Task: estimate the hybrid DFT (HSE06) result for SrMnCoP$_2$ in No. 119.
Answer: formation energy from the elements -0.41 eV per atom

Task: estimate the OFR2 result for VPt2Al in Fm-3m.
Answer: formation energy from the elements -0.63 eV per atom

Task: estimate the BEEF-vdW result for Na$_2$HgBr$_2$Cl$_2$ in No. 65.
Answer: formation energy from the elements -1.34 eV per atom

Task: estimate the BEEF-vdW result for Ru4NiPd3P4 in P-43m.
Answer: formation energy from the elements -0.43 eV per atom

Task: estimate the AM05 result for RbLiTe in P-6m2.
Answer: formation energy from the elements -0.97 eV per atom

Q: What does DFT (r2SCAN) give for Hf$_2$ZrSe$_2$Te$_4$ in No. 156 (remark: doubtful: it includes the strain energy of another functional's geometry)?
A: The formation energy from the elements is -1.19 eV per atom.

Task: estimate the PET-OMat-S (machine-learned potential) result for KCaClBr$_2$ in No. 63.
Answer: formation energy from the elements -2.20 eV per atom

Q: What does SevenNet-l3i5+D3(BJ) (machine-learned potential) give for RbScZnBrCl$_5$ in No. 1?
A: The formation energy from the elements is -1.86 eV per atom.

Q: What does DFT (LDA) give for Hf$_2$SnSSe$_5$ in No. 8 (remark: doubtful: it includes the strain energy of another functional's geometry)?
A: The formation energy from the elements is -0.98 eV per atom.

Experiment gives CsCdCl3 (6-layer polytype, P63/mmc) a formation enthalpy of -873 kJ/mol (powder, 298.1 K, solution calorimetry).
Q: What does SevenNet-0 (machine-learned potential) give for cubic perovskite CsCdCl$_3$?
A: The formation energy from the elements is -1.56 eV per atom.

As measured, AlF3 (R-3c) has a formation enthalpy of -1510.4 kJ/mol (single crystal, 298.15 K, fluorine combustion calorimetry).
Task: estimate the DFT (r2SCAN) result for α-AlF$_3$ in No. 167.
Answer: formation energy from the elements -3.83 eV per atom

Task: estimate the PET-OMat-S (machine-learned potential) result for Nb3Rh in Fm-3m.
Answer: formation energy from the elements -0.20 eV per atom

Task: estimate the DFT (r2SCAN) result for Sr$_2$PdO$_4$ in No. 65.
Answer: formation energy from the elements -1.98 eV per atom

Q: What does mBEEF give for Li$_3$YAs$_2$ in No. 164?
A: The formation energy from the elements is -1.15 eV per atom.

Q: What does r2SCAN+D3(BJ)-ATM give for K$_2$HSeI in No. 11?
A: The formation energy from the elements is -1.26 eV per atom.

Task: estimate the PET-OMAD-S (machine-learned potential) result for HfZr$_2$ScGa$_4$Sb$_4$ in No. 44.
Answer: formation energy from the elements -0.49 eV per atom